Computed values

1. reidite (zirconium(IV) silicate), under biaxial strain of +2.4% in the (001) plane, other dimensions fixed: rigid-ion Morse (force field) energy relative to the unstrained cell 24.07 meV/atom, mean in-plane stress, positive in tension 15.17 GPa
2. ordered Ge3.5Si1.5C2 in R3m: PET-MAD-S 1.6 (machine-learned potential) volume 16 Å³/atom
3. GaInS3TeZn in P1: HSE06 density 4.456 g/cm³, mean distance to the nearest neighbour 2.383 Å, lattice constant a 5.513 Å, lattice constant b 5.587 Å, lattice constant c 6.759 Å, mean distance from Te to its 3 nearest neighbours 2.674 Å
4. MnV2 in I4/mmm, ε_biax = -1.5% in the (110) plane: r²SCAN lattice constant a 2.873 Å, lattice constant c 8.677 Å, density 7.277 g/cm³, mean distance to the nearest neighbour 2.439 Å, shortest distance from Mn to its first shell of neighbours 2.439 Å, longest distance from Mn to its first shell of neighbours 2.487 Å
5. ordered CdS0.4Se0.6 in R3m, ε_biax = -1% in the (0001) plane: PBEsol energy relative to the unstrained cell 1.523 meV/atom, mean in-plane stress, positive in tension -0.918 GPa
6. Ta3WCN3 in Pm: PET-OMAD-S (machine-learned potential) lowest optical phonon at the zone centre (negative if imaginary) 144.6 cm⁻¹
7. SnTa2 in P63/mmc: r²SCAN density of states within about 0.2 eV of the Fermi level 0.746 states/eV per atom
8. WMoIrCo in Pmmm: HSE06 lowest optical phonon at the zone centre (negative if imaginary) 126.0 cm⁻¹
9. ordered Mg0.25Zn0.75S0.5Se0.5 in R3m: AM05 volume 22 Å³/atom
10. SrNiF6 in R-3m, at 16 GPa: PET-OMAD-S (machine-learned potential) volume 10 Å³/atom [measured: SrNiF6 (R-3m) at ambient pressure: volume = 12.02 Å³/atom (diffraction)]
11. B2NP in P-4m2: PBEsol formation energy -0.4 eV/atom
12. Sc3InGaN5 in Imm2: PBEsol (remark: doubtful) hole mass (harmonic mean over directions) 0.453 m_e
13. CaLa2Te3 in P-3m1, strained +1.8% in shear between [0001] and [1-100]: HSE06 (remark: without LO-TO splitting) highest zone-center phonon 175 cm-1
14. ordered Zn0.5Cd0.5S0.5Se0.5 in Cm, ε_biax = +1% in the (001) plane: BLYP+D3(BJ) computed smallest direct gap 1.170 eV [measured: Zn0.5Cd0.5S0.5Se0.5 (wurtzite, P63mc): band gap = 2.43 eV (film, 300 K, optical transmission)]
15. BiInS3 in P21/m, ε_biax = -0.8% in the (010) plane: r²SCAN static dielectric constant 35
16. YPd2P2 in P4/mmm: PET-OMat-S (machine-learned potential) volume 17 Å³/atom
17. dichlorodioxomolybdenum(VI) in Pmc21: rVV10 formation energy -1.6 eV/atom [measured: MoO2Cl2 (phase not stated): formation enthalpy = -1.487 eV/atom (298 K)]
18. ordered PbZn2S2.5Se0.5 in R3m: r²SCAN+rVV10 volume 24 Å³/atom
19. NbS4Sc in P2/c: LDA volume 20 Å³/atom
20. alpha-elemental boron, uniaxially strained by +2.25% along [11-20]: PBEsol energy relative to the unstrained cell 4.451 meV/atom, uniaxial stress, positive in tension 8.436 GPa
21. Cs2SrCdCl6 in Fm-3m, -0.8% biaxial strain in the (110) plane: DD-PBE0 computed smallest direct gap 7.468 eV
22. Ba2ScTaO6 in P4/mmm: SOGGA lowest optical phonon at the zone centre (negative if imaginary) 79.16 cm⁻¹, mean electronic relative permittivity 5.111, long-wavelength refractive index (mean over directions) 2.261, birefringence (extraordinary less ordinary index) 0.021
23. 1T-titanium disulphide, strained +2.25% in shear between [11-20] and [1-100]: GFN1-xTB (tight binding) (remark: without LO-TO splitting) highest zone-center phonon 312 cm-1
24. Al4Ni5Si in P4/mmm: PBEsol density 6.175 g/cm³, mean distance to the nearest neighbour 2.443 Å, lattice constant a 2.851 Å, lattice constant c 14.20 Å, mean distance from the Ni site to its first shell of neighbours 2.548 Å